{"compound": "Zn6MgSe7", "space_group": "R3m, No. 160", "system": "+0.8% biaxial strain in the (0001) plane", "method": "PBE+D3(BJ)", "average electron effective mass [mₑ]": 0.10}
{"compound": "PtCdF6", "space_group": "R-3m, No. 166", "method": "DFT (PBEsol)", "average electron effective mass [mₑ]": 1.24}
{"compound": "ordered AlAs0.8Sb0.2", "space_group": "Cm, No. 8", "method": "PBE+D3", "remark": "doubtful", "average electron effective mass [mₑ]": 0.33}
{"compound": "In2CdSe2Te2", "space_group": "C2, No. 5", "method": "mBJ", "average electron effective mass [mₑ]": 0.19}
{"compound": "NaBrF", "space_group": "I4/mmm, No. 139", "method": "optB88-vdW", "average electron effective mass [mₑ]": 0.68}
{"compound": "orthorhombic ZnGeN2", "space_group": "Pna21", "method": "DFT (PBE)", "average electron effective mass [mₑ]": 0.17}
{"compound": "α-B6O", "system": "-4.5% uniaxial strain along [0001]", "method": "r2SCAN meta-GGA", "average electron effective mass [mₑ]": 0.33}
{"compound": "Al3GaIn2N6", "space_group": "P31m, No. 157", "system": "-1.2% uniaxial strain along [0001]", "method": "RPBE", "average electron effective mass [mₑ]": 0.19}
{"compound": "ordered HfS1.75Se0.25", "space_group": "P3m1, No. 156", "system": "-1.5% biaxial strain in the (0001) plane", "method": "revPBE", "average electron effective mass [mₑ]": 0.46}
{"compound": "ordered In0.5Ga0.5S0.125Se0.875", "space_group": "P3m1, No. 156", "system": "at 8 GPa", "method": "PBE+D3(BJ)", "average electron effective mass [mₑ]": 0.45}
{"compound": "ordered GeS0.5Se0.5", "space_group": "P2_1/m, No. 11", "method": "rev-vdW-DF2", "average electron effective mass [mₑ]": 0.26}
{"compound": "ZrGeO4", "space_group": "P4/nbm", "method": "DFT (PBEsol)", "average electron effective mass [mₑ]": 1.03}
{"compound": "wurtzite ZnS", "space_group": "P63mc", "system": "+3% uniaxial strain along [1-100], other dimensions held", "method": "DFT-LDA", "average electron effective mass [mₑ]": 0.17, "lab value": "unstrained ZnS (P63mc): electron mass = 0.28 m_e (experimental value quoted from Madelung's 1992 compilation)"}
{"compound": "MgCd3Zn2S6", "space_group": "P3m1", "method": "DFT (PBEsol)", "average electron effective mass [mₑ]": 0.16}
{"compound": "InNaCl4", "space_group": "R-3m, No. 166", "system": "at 4.5 GPa", "method": "DFT (PBEsol)", "average electron effective mass [mₑ]": 0.45}
{"compound": "ordered BeZnSe0.5S0.5Te", "space_group": "P3m1, No. 156", "method": "optB88-vdW+U", "average electron effective mass [mₑ]": 0.24}
{"compound": "Mo2Se3Te", "space_group": "Pmn21", "method": "DFT-LDA", "remark": "doubtful", "average electron effective mass [mₑ]": 0.49}
{"compound": "Ge2SnN4", "space_group": "Pm, No. 6", "method": "r2SCAN meta-GGA", "average electron effective mass [mₑ]": 0.20}
{"compound": "PbSrCe2O6", "space_group": "R3, No. 146", "system": "-3% biaxial strain in the (11-20) plane", "method": "DFT (PBEsol)", "remark": "doubtful", "average electron effective mass [mₑ]": 9.27}
{"compound": "ordered InGa0.5Al0.5O3", "space_group": "P-6m2, No. 187", "system": "at 8 GPa", "method": "r2SCAN meta-GGA", "average electron effective mass [mₑ]": 0.28}
{"compound": "SnMgO2", "space_group": "P4/nmm, No. 129", "method": "DFT (PBE)", "average electron effective mass [mₑ]": 0.42}
{"compound": "anti-CdCl2-type Cs2O", "system": "-2.25% biaxial strain in the (0001) plane, other dimensions held", "method": "DFT (PBEsol)", "average electron effective mass [mₑ]": 0.35}
{"compound": "TiSiC2", "space_group": "Cm, No. 8", "system": "at 3 GPa", "method": "r2SCAN meta-GGA", "remark": "doubtful", "average electron effective mass [mₑ]": 4.93}
{"compound": "SnZnGe2O4", "space_group": "Cm, No. 8", "method": "DFT-LDA", "average electron effective mass [mₑ]": 0.38}